With PBEsol, we obtain for InS in Pnnm (remark: doubtful: it relaxed to a cell whose proportions differ from the given one's by over 8%) a calculated min. direct gap of 1.453 eV. In experiments on it, the smallest direct gap is 2.58 eV (orthorhombic, single crystal, 10 K, optical absorption).

With SOGGA, we obtain for Au2Ag3In in #187 a density of states within about 0.2 eV of the Fermi energy of 0.265 states/eV per atom.

Calculations on ordered Ba0.8Sr0.2Te in #166 with HSE06 (remark: doubtful: it includes the strain energy of another functional's geometry) yield an E_f of -2.0 eV per atom.

With r2SCAN+D3(BJ)-ATM, we obtain for Ruddlesden-Popper Sr2TiO4 in I4/mmm a softest optical mode frequency at q = 0 (negative if unstable) of 119.8 cm^-1, an average electronic part of the relative permittivity of 4.554, a directionally averaged long-wavelength refractive index of 2.134 and a birefringence n∥ − n⊥ relative to the optic axis of -0.052. In the lab, Sr2TiO4 (I4/mmm) shows an electronic permittivity of 4.5 (powder, infrared reflectivity fit).

Calculations on Ti2GeC MAX phase in #194 with PBEsol yield a V/N of 13 A^3/atom.

With r²SCAN, we obtain for Ir5LiAl4 in #123 an e-ph resistivity at 300 K (I ∥ ab) of 2.746 μΩ·cm, a ρph(300 K) along c of 3.627 μΩ·cm, an e-ph coupling constant of 0.129 and an electron mean free path λ (300 K) of 52.14 nm.

With r2SCAN+rVV10, we obtain for Sc2SeTe2 in #166 (shear strain of +2.25% between the [1-100] and [11-20] directions) a strain energy per atom of 1.468 meV per atom and a shear component of the stress tensor of 0.761 GPa.

With HSE06+BSE, we obtain for InGaV2O8 in C2/m an Eb^exc of the direct-exciton ground state of 1.093 eV, a lowest bright exciton energy of 3.758 eV and a n(589 nm) with excitonic effects of 2.125.

Calculations on Al4C2SSe in #82 with PBEsol yield a softest optical mode frequency at q = 0 (negative if unstable) of 157.5 cm^-1, an average electronic part of the relative permittivity of 7.091 and a directionally averaged long-wavelength refractive index of 2.663.

Calculations on YScNb2O8 in #3 with optB86b-vdW yield an E_f of -3.3 eV per atom.

Calculations on BiMoN3 in Cmcm with PBEsol (remark: without LO-TO splitting) yield a highest-frequency Γ mode without LO–TO splitting of 865 cm^-1.

Calculations on SbAsO4 in #88 with HSE06 yield a highest Γ-point phonon frequency of the simulation cell of 814.3 cm^-1.